DFT results

yttrium(III) chloride (YCl$_3$) (C2/m, No. 12) | revTPSS | formation energy -2.37 eV atom⁻¹; vs lab value: formation enthalpy -234.8 kcal/mol (298 K, solution calorimetry)
Pb3Bi2S6 (Cmcm) | revPBE (remark: it relaxed far from the starting structure) | atomic volume 27.7 A^3/atom; vs lab value: volume 25.89 Å³/atom (diffraction)
cadmium tin diphosphide chalcopyrite | PBE+D3 | atomic volume 25.2 A^3/atom
zircon-type YAsO4 (I41/amd) | PBE+D3 | atomic volume 13.2 A^3/atom; vs lab value: volume 12.40 Å³/atom (diffraction)
smithsonite (zinc(II) carbonate) (R$\bar{3}$c, No. 167) | revTPSS | calculated minimum direct energy gap 4.69 eV
clinopyroxene CrGe$_2$LiO$_6$ (P2$_1$/c, No. 14) | PBE+D3 | bulk elastic modulus 105 GPa
chalcopyrite zinc tin diphosphide | MS2 | atomic volume 22.7 A^3/atom
CeCu2Si2 (I4/mmm) | PBE+D3 | atomic volume 15.7 A^3/atom; vs lab value: volume 16.59 Å³/atom (198 K, diffraction)
L12 FePd$_3$ (Pm$\bar{3}$m, No. 221) | BLYP | net magnetization 1.06 μ_B/atom; vs lab value: saturation moment per atom 1.06 μB (Cu3Au type, 300 K)
rock salt holmium mononitride, based on the r2SCAN crystal structure | G0W0@r²SCAN (remark: 4f levels left out) | calculated minimum direct energy gap 1.35 eV; vs lab value: HoN (Fm-3m): smallest direct gap 1.48 eV (film, optical spectroscopy)
Ag$_2$GeIn$_2$Se$_6$ (Cc, No. 9), after r2SCAN+rVV10 structural relaxation | HSE06 with spin-orbit coupling | calculated minimum direct energy gap 1.34 eV; vs lab value: optical gap 1.59 eV (single crystal, 200 K)
terbium indate (TbInO$_3$) (P6$_3$cm, No. 185) | PBEsol | formation energy -2.64 eV atom⁻¹
YNi2B2C (I4/mmm) | BEEF-vdW | bulk elastic modulus 178 GPa; vs lab value: bulk modulus 180 GPa (body-centred tetragonal borocarbide, single crystal, resonant ultrasound spectroscopy)
diantimony pentoxide (Sb$_2$O$_5$) (C2/c, No. 15) | r²SCAN0 | formation energy -1.41 eV atom⁻¹; vs lab value: formation enthalpy -971.9 kJ/mol (298 K)
double perovskite barium zinc tungstate, based on the r2SCAN crystal structure | G0W0@r²SCAN, plus r²SCAN's shift by spin-orbit coupling | calculated minimum direct energy gap 4.83 eV
B2 AgLa | optB86b-vdW | isotropic modulus of rigidity 15.6 GPa | isotropic modulus of elasticity E 42.9 GPa | isotropic Poisson ratio ν 0.373 | C$_{11}$ 67.5 GPa | C$_{12}$ 50.9 GPa | C$_{13}$ 50.9 GPa; vs lab value: C11 60.3 GPa (270 K, elastic constant measurement), C12 43.2 GPa (270 K, elastic constant measurement)